{"compound": "Ba3ZrSn2O9", "space_group": "P4/mmm", "method": "LAK", "calculated minimum direct energy gap [eV]": 2.975}
{"compound": "ordered MgSn0.5Ge0.5O3", "space_group": "R3", "system": "at a pressure of 8 GPa", "method": "PBE0@PBE", "calculated minimum direct energy gap [eV]": 6.133}
{"compound": "SrPbHf2O6", "space_group": "P4/mmm", "method": "optB88-vdW", "calculated minimum direct energy gap [eV]": 3.146}
{"compound": "ordered Mg0.75Zn0.25O", "space_group": "P3m1", "method": "DFT-HSE06", "calculated minimum direct energy gap [eV]": 3.739}
{"compound": "hexagonal delafossite CuScO2", "method": "r²SCANh", "calculated minimum direct energy gap [eV]": 3.449, "experimental value": "CuScO2 (3-layer polytype, R-3m): optical gap = 3.88 eV (powder, UV-vis absorption spectra)"}
{"compound": "PHF2", "space_group": "P212121", "method": "rev-vdW-DF2", "calculated minimum direct energy gap [eV]": 3.384}
{"compound": "spinel ZnIn2O4", "method": "PBE0@PBE", "calculated minimum direct energy gap [eV]": 3.603}
{"compound": "ZrGeO4", "space_group": "P-4m2", "method": "GW (G0W0@PBEsol)", "calculated minimum direct energy gap [eV]": 2.265}
{"compound": "RbPbI2Br", "space_group": "P4/mmm", "system": "at a pressure of 3 GPa", "method": "GW (G0W0@PBE)", "calculated minimum direct energy gap [eV]": 1.643}
{"compound": "YLuSi2O7", "space_group": "C2", "method": "LAK", "calculated minimum direct energy gap [eV]": 5.486}
{"compound": "CdSeMoO6", "system": "free-standing 2D crystal, strained +3% along both in-plane axes", "method": "HSE06@PBE", "calculated minimum direct energy gap [eV]": 4.976}
{"compound": "ordered In0.75Ga0.25Te0.5Se0.5", "space_group": "P3m1", "method": "HSEsol", "remark": "doubtful: the step to a band edge, which was taken from another method's bands, may not hold here", "calculated minimum direct energy gap [eV]": 0.250}
{"compound": "AlCl3", "space_group": "R-3", "method": "rVV10", "calculated minimum direct energy gap [eV]": 5.116}
{"compound": "ordered CdS0.75Se0.25", "space_group": "R3m", "system": "+2% biaxial strain parallel to (0001)", "method": "DFT-PBE", "calculated minimum direct energy gap [eV]": 0.660}
{"compound": "RbH8InN4", "space_group": "P4/n", "method": "HSE06@PBE", "calculated minimum direct energy gap [eV]": 4.013}
{"compound": "alpha-SnSe", "system": "-2.4% biaxial strain parallel to (100)", "method": "DFT-PBE", "calculated minimum direct energy gap [eV]": 0.467, "experimental value": "unstrained SnSe (orthorhombic (GeS-type, Pnma)): smallest direct gap = 1.07 eV (single crystal, 20 K, photoreflectance)"}